HSE06+D3(BJ) gives V₂Pt₃S₃Se₇ (Cm, No. 8) a net spin moment of 0.13 Bohr magnetons per atom.
SevenNet-0 (machine-learned potential) predicts that a chromium atom occupying a silicon lattice site in tantalum disilicide (P3₂12, No. 153) (sublattice concentration 1/18) has a substitutional energy of 0.62 eV.
r2SCAN predicts that Sb substituting for Sn in Ag2MnSnS4 (I-4) (1 in 4) has a total magnetization of the cell of 0.998 Bohr magnetons and a largest single-site spin moment (m_max) of 4.317 Bohr magnetons.
HSE06 predicts that chromium monoboride (100) (Cmcm, No. 63) (t_film = 5.8 Å) has a density of states within about 0.2 eV of the Fermi energy of 0.438 states/eV per atom.
r2SCAN-L gives a bromine atom occupying a selenium lattice site (site 3 of 3) in antimony triselenide (P2₁/m, No. 11) (sublattice concentration 1/24) (remark: doubtful: the cells may differ in a second way, such as a distortion that only some of them made, so their differences needn't come from the stated change) a calculated largest energy gap near the Fermi level of 0.675 eV. In experiments on undoped Sb2Se3 (phase not stated), the band gap is 1.2 eV (direct, approximate value).
r2SCAN+rVV10 predicts that a neutral vacancy on the iron sublattice (site 2 of 2) in KFeSSe (P2, No. 3) (simulation box of 48 atoms) has a total magnetization of the cell of 4 Bohr magnetons and a largest single-site spin moment (m_max) of 3.380 Bohr magnetons.
HSE06 predicts that NbRhNi (010) (Amm2, No. 38) (t_film = 3.6 Å) has a calculated band gap of 0.00 eV.
SCAN+rVV10 predicts that calcium peroxide (001) (Immm, No. 71) (t_film = 9.1 Å) has a calculated E_g^dir of 2.732 eV.
HSE06 predicts that a film with its surfaces parallel to the (100) planes of ZrCoBC (approximately 10 Å thick, indexed in the ordered unit cell, with Pt on the outermost Co sites) has a vacuum work function of 4.49 eV.
r2SCAN gives Ba₃Cu₂Si₄ (001) (C2/m, No. 12) (t_film = 8.7 Å) an E_surf of 0.89 J m-2.
HSE12 gives Sc₃Ga₄Ge₂ (101̄0) (P6̄2m, No. 189) (t_film = 5.9 Å) a density of states within about 0.2 eV of the Fermi energy of 0.332 states/eV per atom.
evGW0@r2SCAN gives magnesium peroxide (Pa3̄, No. 205) a calculated largest energy gap near the Fermi level of 8.563 eV and a calculated occupied-unoccupied gap of 8.563 eV. In experiments on MgO2 (Pa-3), the optical gap is 4.41 eV (nanostructure, UV-Vis absorption).
PBEsol gives Ti2TaAl3 (Cmmm) a density of states within about 0.2 eV of the Fermi energy of 0.666 states/eV per atom, a G_VRH of 76.88 GPa, an E_Hill of 193.8 GPa, a ν_VRH of 0.261, a longitudinal acoustic velocity (polycrystalline average) of 6.177 km/s and a S-wave velocity of the polycrystalline material of 3.515 km/s.
r2SCAN gives the (001) surface of Co2Ag2Cu (C2/m) (11.0 Å film) a net spin moment of 0.74 Bohr magnetons per atom.
PBEsol predicts that Pb₂SiGeO₆ (Fm3̄m, No. 225) has a V/N of 10.7 Å3/atom.
r2SCAN+rVV10 predicts that Zn₂CrAl₃O₈ (R3̄m, No. 166) has a largest single-site spin moment (m_max) of 2.576 Bohr magnetons.
PBEsol predicts that Fe₄Ni₃ (112̄0) (R3m, No. 160) (t_film = 6.2 Å) has an E_surf of 2.64 J m-2.
HSEsol gives a neutral vacancy on the tin sublattice (site 1 of 3) in AuCu₄Sn₃ (Pmm2, No. 25) (simulation box of 32 atoms) a density of states within about 0.4 eV of the Fermi energy of 0.352 states/eV per atom.
GAM gives Au4AgIn (P2/m) a density of states within about 0.4 eV of the Fermi energy of 0.280 states/eV per atom.
HSE12s gives Mg₆Pd₂Cu (112̄0) (P3̄m1, No. 164) (t_film = 9.1 Å) a vacuum work function of 3.87 eV.
vdW-DF predicts that a neutral vacancy on the zirconium sublattice (site 1 of 2) in Zr₃MoRu₂Si₃ (Cm, No. 8) (27-atom cell, μ_i = μ_i(pure element)) (remark: doubtful: it includes the strain energy of another functional's geometry) has an E_form of 4.04 eV.
r2SCAN+rVV10 predicts that Ru2Ni3CuAl6 (P4mm) has a density of states within about 0.4 eV of the Fermi energy of 0.394 states/eV per atom.
MS-PBEl gives lanthanum oxybromide (101) (P4/nmm, No. 129) (t_film = 14.3 Å) an ionization potential (IP) of 4.35 eV.
HSE06 predicts that a neutral copper interstitial in Na₄MgSi₂Se₆ (C2, No. 5) (26-atom cell, μ_i = μ_i(pure element)) (remark: doubtful: it includes the strain energy of another functional's geometry) has an E_form of 2.43 eV.